{"formula": "Hf1 O8 Ti2 Zr1", "sg": "Pm, No. 6", "xc": "PBE+U", "calculated maximum bandgap in the neighbourhood of the Fermi energy [eV]": 3.578, "calculated electronic gap between occupied and empty levels [eV]": 3.578}
{"formula": "zinc-blende GaP", "sg": "F-43m", "xc": "PBE+D3", "calculated maximum bandgap in the neighbourhood of the Fermi energy [eV]": 1.630, "calculated electronic gap between occupied and empty levels [eV]": 1.630, "experimental value": "band gap 2.26 eV (300 K)"}
{"formula": "TlInN2", "sg": "P3m1", "case": "neutral In-on-Tl antisite (site 2 of 2), 32-atom cell", "xc": "B3LYP", "calculated maximum bandgap in the neighbourhood of the Fermi energy [eV]": 0.650, "calculated electronic gap between occupied and empty levels [eV]": 0.650}
{"formula": "dolomite CaMgC2O6", "sg": "R-3", "case": "B substituting for C, 1 in 8", "xc": "DFT-PBEsol", "calculated maximum bandgap in the neighbourhood of the Fermi energy [eV]": 4.868, "calculated electronic gap between occupied and empty levels [eV]": 0.130}
{"formula": "Al4 O8 Sn1", "sg": "C2/m, No. 12", "xc": "PBE0@PBE", "calculated maximum bandgap in the neighbourhood of the Fermi energy [eV]": 6.136, "calculated electronic gap between occupied and empty levels [eV]": 6.136}
{"formula": "Hf3GeO8", "sg": "P-43m", "xc": "DFT-PBE", "calculated maximum bandgap in the neighbourhood of the Fermi energy [eV]": 4.405, "calculated electronic gap between occupied and empty levels [eV]": 4.405}
{"formula": "thallium iodide (TlI)", "sg": "Fm-3m, No. 225", "case": "Te substituting for I, on 1 of 16 sublattice sites", "xc": "DFT-PBEsol", "calculated maximum bandgap in the neighbourhood of the Fermi energy [eV]": 1.764, "calculated electronic gap between occupied and empty levels [eV]": 0.000, "experimental value": "undoped TlI (Cmcm): band gap 2.79 eV"}
{"formula": "MgZnRh4O8", "sg": "F-43m", "case": "neutral O vacancy (next to 3 Rh and 1 Zn), 28-atom cell", "xc": "HSE06@PBE", "calculated maximum bandgap in the neighbourhood of the Fermi energy [eV]": 2.377, "calculated electronic gap between occupied and empty levels [eV]": 2.377}
{"formula": "zinc silicon nitride (ZnSiN2)", "sg": "R3m, No. 160", "xc": "HSE03", "calculated maximum bandgap in the neighbourhood of the Fermi energy [eV]": 1.594, "calculated electronic gap between occupied and empty levels [eV]": 1.594}
{"formula": "ordered Mg0.5Zn0.5O", "sg": "R-3m, No. 166", "case": "N substituting for O, on 1 of 14 sublattice sites", "xc": "PBE+D3", "calculated maximum bandgap in the neighbourhood of the Fermi energy [eV]": 2.227, "calculated electronic gap between occupied and empty levels [eV]": 0.000, "experimental value": "Mg0.5Zn0.5O (alloy): band gap 4.5 eV (film)"}
{"formula": "Pb3 S1 Se1 Te1", "sg": "P3m1, No. 156", "case": "P substituting for Te, on 1 of 4 sublattice sites", "xc": "DFT-PBE", "calculated maximum bandgap in the neighbourhood of the Fermi energy [eV]": 0.472, "calculated electronic gap between occupied and empty levels [eV]": 0.000}
{"formula": "potassium tantalate (KTaO3)", "sg": "P4/mmm, No. 123", "case": "neutral vacancy on the O sublattice (site 1 of 2), biaxially strained by -1% in the (001) plane, cell of 30 atoms", "xc": "DFT-PBE", "remark": "doubtful: the moment doesn't fit the electron count, so bands are partly filled on this k-mesh", "calculated maximum bandgap in the neighbourhood of the Fermi energy [eV]": 1.583, "calculated electronic gap between occupied and empty levels [eV]": 0.000, "experimental value": "KTaO3 (Pm-3m): band gap 3.6 eV (n-type)"}
{"formula": "Ba2H3NO6", "sg": "P-62m", "xc": "DFT-HSE06", "calculated maximum bandgap in the neighbourhood of the Fermi energy [eV]": 4.421, "calculated electronic gap between occupied and empty levels [eV]": 4.421}
{"formula": "galena (PbS)", "sg": "Fm-3m", "xc": "DFT-HSE06", "calculated maximum bandgap in the neighbourhood of the Fermi energy [eV]": 1.008, "calculated electronic gap between occupied and empty levels [eV]": 1.008, "experimental value": "band gap 0.41 eV (bulk)"}
{"formula": "cubic perovskite RbMgF3", "sg": "Pm-3m", "xc": "HSE06@PBE", "calculated maximum bandgap in the neighbourhood of the Fermi energy [eV]": 9.187, "calculated electronic gap between occupied and empty levels [eV]": 9.187}
{"formula": "ordered Sn0.5Ge0.5O2", "sg": "P-3m1, No. 164", "xc": "HSEsol", "calculated maximum bandgap in the neighbourhood of the Fermi energy [eV]": 3.054, "calculated electronic gap between occupied and empty levels [eV]": 3.054}
{"formula": "ordered Hf0.25Zr0.75O2", "sg": "P-42m, No. 111", "xc": "DFT-HSE06", "calculated maximum bandgap in the neighbourhood of the Fermi energy [eV]": 5.783, "calculated electronic gap between occupied and empty levels [eV]": 5.783}
{"formula": "Ge1 N4 Sn2", "sg": "Pm, No. 6", "case": "Al substituting for Sn (site 1 of 4), doped with 12.5% aluminum", "xc": "rSCAN", "calculated maximum bandgap in the neighbourhood of the Fermi energy [eV]": 1.155, "calculated electronic gap between occupied and empty levels [eV]": 0.000}
{"formula": "ordered Mg0.2Zn0.8O", "sg": "Imm2, No. 44", "case": "Fe substituting for Zn (site 2 of 2), doped with 12.5% iron", "xc": "DFT-r2SCAN", "remark": "doubtful: the moment doesn't fit the electron count, so bands are partly filled on this k-mesh", "calculated maximum bandgap in the neighbourhood of the Fermi energy [eV]": 1.083, "calculated electronic gap between occupied and empty levels [eV]": 0.000, "experimental value": "Mg0.2Zn0.8O (wurtzite, P63mc): band gap 3.58 eV (film, 300 K, UV-Vis transmittance and reflectance)"}
{"formula": "ordered Si0.5Ge0.5", "sg": "Cc, No. 9", "case": "Ga substituting for Si (next to 1 Ge and 3 Si), on 1 of 16 sublattice sites", "xc": "mBJ", "calculated maximum bandgap in the neighbourhood of the Fermi energy [eV]": 0.970, "calculated electronic gap between occupied and empty levels [eV]": 0.000, "experimental value": "Si0.5Ge0.5 (alloy, amorphous): optical gap 1.45 eV (film, hydrogenated a-Si,Ge:H, about 50 at.% Ge, glow discharge, Tauc plot)"}
{"formula": "ordered CdSe0.5Te0.5", "sg": "P-4m2, No. 115", "case": "neutral vacancy on the Cd sublattice, supercell of 32 atoms", "xc": "PBE+D3(BJ)", "calculated maximum bandgap in the neighbourhood of the Fermi energy [eV]": 0.738, "calculated electronic gap between occupied and empty levels [eV]": 0.000}
{"formula": "chalcopyrite cadmium germanium arsenide", "sg": "I-42d, No. 122", "case": "neutral vacancy on the Cd sublattice, supercell of 32 atoms", "xc": "DFT-r2SCAN", "calculated maximum bandgap in the neighbourhood of the Fermi energy [eV]": 0.359, "calculated electronic gap between occupied and empty levels [eV]": 0.000, "experimental value": "undoped CdGeAs2 (I-42d): band gap 0.53 eV"}
{"formula": "Ba2 I2 O1", "sg": "Ibam, No. 72", "case": "Te substituting for I, doped with 12.5% tellurium", "xc": "HSE06@PBE", "calculated maximum bandgap in the neighbourhood of the Fermi energy [eV]": 2.211, "calculated electronic gap between occupied and empty levels [eV]": 1.277, "total magnetic moment per cell [μB]": 1, "maximum site-projected spin moment [μB]": 0.286}
{"formula": "Li3Sb", "sg": "Fm-3m", "xc": "DFT-PBE", "calculated maximum bandgap in the neighbourhood of the Fermi energy [eV]": 0.710, "calculated electronic gap between occupied and empty levels [eV]": 0.710, "experimental value": "band gap 1.25 eV (β)"}